## WZ indium phosphide
GFN1-xTB (tight binding) results
C44: 20.33 GPa
isotropic Poisson ratio (VRH): 0.332
calculated Vickers hardness (empirical relation): 3.858 GPa
longitudinal sound speed in the polycrystalline material: 4.737 km s⁻¹
transverse elastic wave velocity in the polycrystal: 2.374 km s⁻¹
Debye temperature from elastic constants: 265.2 K
lab value: InP (F-43m): Poisson's ratio 0.292 (isotropic average of measured elastic constants), longitudinal speed of sound 5.16 km/s, transverse speed of sound 3.08 km/s; InP (cubic, F-43m): Debye temperature 420 K (300 K); InP (zinc blende, F-43m): microindentation hardness 4.22 GPa (20 g load, PMT-3 microhardness tester)

## WMoS₃Se (space group P3m1, no. 156), -1% biaxial strain in the (0001) plane
GFN1-xTB (tight binding) results
average electron effective mass: 0.93 m_e

## C15 TaCo2 (space group Fd-3m), +3.6% uniaxial strain along [001]
r2SCAN results
DOS near E_F (about ±0.2 eV): 1.011 states/eV per atom
spin polarization near E_F: 13.63 %
largest local spin magnetic moment μ_spin: 1.736 μ_B

## lithium hydride (space group Fm3̄m, no. 225), -3.6% biaxial strain in the (111) plane, other dimensions held
PBEsol results
average nearest-neighbor distance: 1.943 Å
d_min(H–first shell): 1.943 Å
distance from H to its farthest first-shell neighbor: 1.943 Å

## barium vanadium manganese oxide Ba₅V₃Mn₂O₁₅ (space group P3̄m1, no. 164)
r2SCAN results
largest local spin magnetic moment μ_spin: 3.990 μ_B

## Sn3N4 (space group P31c)
MACE-MPA-0 (machine-learned potential) results
volume: 17.3 Å³ per atom

## yttrium scandium indium nitride Y₂Sc₃InN₆ (space group Cm, no. 8)
PET-OMat-S (machine-learned potential) results
volume: 12.9 Å³ per atom

## Ta-Nb-Mo compound TaNbMo₄ (space group F4̄3m, no. 216)
PBEsol results
computed VBM–CBM gap: 0.00 eV

## wurtzite gallium phosphide, +0.75% biaxial strain in the (0001) plane
r2SCAN results
direction-averaged hole mass m_h (harmonic mean): 0.281 m_e
strain energy per atom: 1.492 meV atom⁻¹
average in-plane stress (tensile positive): 1.553 GPa
lab value: unstrained GaP (F-43m): hole mass 0.5 m_e (298 K)

## trigonal selenium (space group P3₂21, no. 154)
MACE-MPA-0 (machine-learned potential) results
remark: doubtful: it includes the strain energy of another functional's geometry
total energy with respect to the P3121 structure: -0.15 meV atom⁻¹

## Nb2MoVO8 (space group Pm), +1% uniaxial strain along [100]
PBEsol results
volume: 11.0 Å³ per atom

## SnSi₃C₂Ge₂ (space group Cm, no. 8), +0.5% biaxial strain in the (010) plane
PET-OMAD-S (machine-learned potential) results
volume: 15.9 Å³ per atom

## cadmium zinc oxide CdZn₃O₄ (space group Cm, no. 8)
r2SCAN results
volume: 12.9 Å³ per atom

## molybdenum platinum nickel silicide Mo₂Pt₄NiSi₅ (space group Pm, no. 6)
r2SCAN results
lattice constant a: 5.485 Å
b-axis lattice constant: 3.421 Å
unit-cell parameter c: 9.376 Å
theoretical density: 11.06 g/cm^3
average nearest-neighbor distance: 2.424 Å
conventional unit cell angle β: 91.66 deg

## Cu₂CdGeTe₄ (space group I4̄, no. 82)
PBE results
lattice constant a: 6.184 Å
unit-cell parameter c: 12.40 Å
theoretical density: 5.759 g/cm^3
average nearest-neighbor distance: 2.633 Å
d_min(Ge–first shell): 2.697 Å
distance from Ge to its farthest first-shell neighbor: 2.697 Å
lab value: Cu2CdGeTe4 (stannite, I-42m): density 6.12 g/cm³ (300 K, X-ray)

## NbSe2, sheet, +1.5% uniaxial strain in its plane, at right angles to a shortest lattice vector
optB88-vdW results
workfunction: 5.71 eV